First-principles data

FeCo6Pt [P4/mmm] (-1.5% biaxial strain in the (110) plane) was studied in revPBE, where its D(E) averaged from about 0.2 eV below to about 0.2 eV above EF equals 1.153 states/eV per atom, its spin polarisation near the Fermi level equals -61.94 % and its largest atomic spin magnetic moment equals 2.486 Bohr magnetons. LuOs₂Si₂ (lutetium osmium silicide) [I4/mmm] ((100) biaxial strain, ε = -3%) was studied in PET-OMat-S (machine-learned potential), where its energy difference ΔE with respect to the unstrained lattice equals 33.25 meV/atom and its mean biaxial stress (tension positive) equals -11.25 GPa. PbCaZr₂O₆ (lead calcium zirconium oxide) [P4/mmm] was studied in SevenNet-0 (machine-learned potential), where its average volume per atom equals 14.6 Å³ per atom. tetragonal BaTiO3 [P4mm] (+0.75% biaxial strain in the (001) plane) was studied in PET-OMAD-S (machine-learned potential), where its average volume per atom equals 12.8 Å³ per atom. In the lab, unstrained BaTiO3 (P4mm) shows a volume of 12.86 Å³/atom (diffraction).